First-principles data

Calculations on orthorhombic PtSi (Pnma) with DFT-PBEsol (remark: without LO-TO splitting) yield a top optical phonon of 409 cm-1.

With DFT-PBEsol, we obtain for Mg2Y3Sc (P4/mmm) (+3% uniaxial strain along [100]) (remark: without LO-TO splitting) a top optical phonon of 224 cm-1.

With HSE06+D3(BJ), we obtain for Hf2PtS5Se (P3m1) (remark: without LO-TO splitting) a top optical phonon of 357 cm-1.

Calculations on Ga2AlAs3 (Cmc21) with DFT-PBEsol (remark: without LO-TO splitting) yield a top optical phonon of 350 cm-1.

Calculations on copper(I) tetrabromoaluminate (CuAlBr4) (No. 82) (at the lattice parameters of CuAlCl4) with hybrid DFT (HSE06) (remark: without LO-TO splitting) yield a top optical phonon of 403 cm-1.

With DFT-PBEsol, we obtain for ilmenite-type magnesium metasilicate (+1.5% [0001] uniaxial strain) (remark: without LO-TO splitting) a top optical phonon of 765 cm-1. Measurements on unstrained MgSiO3 (R-3) find a highest zone-centre phonon of 802 cm⁻¹ (powder, 293 K, Raman spectroscopy).

With hybrid DFT (HSE06), we obtain for ZrTa2Si2 (P4/mbm) (remark: without LO-TO splitting) a top optical phonon of 466 cm-1.

With SevenNet-l3i5+D3(BJ) (machine-learned potential), we obtain for BiSbOS2 (P4/nmm) (+3% biaxial strain in the (001) plane) (remark: without LO-TO splitting) a top optical phonon of 487 cm-1.

Calculations on TiTa2Nb3 (No. 123) with DFT (r2SCAN) (remark: without LO-TO splitting) yield a top optical phonon of 209 cm-1.

With DFT (r2SCAN), we obtain for rhombohedral double perovskite Ba2BiTaO6 (at 15 GPa) (remark: without LO-TO splitting) a top optical phonon of 854 cm-1.

With DFT (r2SCAN), we obtain for Pb3CdSSe3 (Cm) (remark: without LO-TO splitting) a top optical phonon of 197 cm-1.

Calculations on hafnium dioxide (HfO2) (No. 29) with DFT (r2SCAN) (remark: without LO-TO splitting) yield a top optical phonon of 742 cm-1. Experimentally, HfO2 (P21/c) has a highest zone-centre phonon of 773 cm⁻¹ (Raman scattering).

With DFT-PBEsol, we obtain for AgGaCl3Br (No. 1) (-1% [100] uniaxial strain) (remark: without LO-TO splitting) a top optical phonon of 353 cm-1.

Calculations on K2Na2GeO4 (No. 12) with DFT-PBEsol (remark: without LO-TO splitting) yield a top optical phonon of 524 cm-1.

With DFT-PBEsol, we obtain for Zr3PdCu2Al3 (P-62m) (remark: without LO-TO splitting) a top optical phonon of 348 cm-1.

Calculations on NbPt2 (No. 71) with DFT-PBEsol (remark: without LO-TO splitting) yield a top optical phonon of 199 cm-1.

With MACE-MPA-0 (machine-learned potential), we obtain for Ba2Ca2SiGeO8 (No. 6) (remark: without LO-TO splitting) a top optical phonon of 869 cm-1.

Calculations on CdTiTa (No. 129) with MACE-MPA-0 (machine-learned potential) (remark: without LO-TO splitting) yield a top optical phonon of 202 cm-1.

With DFT-PBEsol, we obtain for W3VSi2C6 (P3m1) (at 2.5 GPa) (remark: without LO-TO splitting) a top optical phonon of 781 cm-1.

With DFT-PBEsol, we obtain for Ga2Al4Sb3As3 (No. 25) (remark: without LO-TO splitting) a top optical phonon of 357 cm-1.

With DFT-PBEsol, we obtain for Au2Sc2SeS3 (No. 8) (remark: without LO-TO splitting) a top optical phonon of 354 cm-1.

With DFT (r2SCAN), we obtain for Na3HCl2 (No. 164) (remark: without LO-TO splitting) a top optical phonon of 717 cm-1.

Calculations on D022 tantalum trialuminide (No. 139) ((001)-plane biaxial strain: +1%) with hybrid DFT (HSE06) (remark: without LO-TO splitting) yield a top optical phonon of 350 cm-1.

With DFT (r2SCAN), we obtain for Y6Co4NiPd (I4/mmm) (remark: without LO-TO splitting) a top optical phonon of 192 cm-1.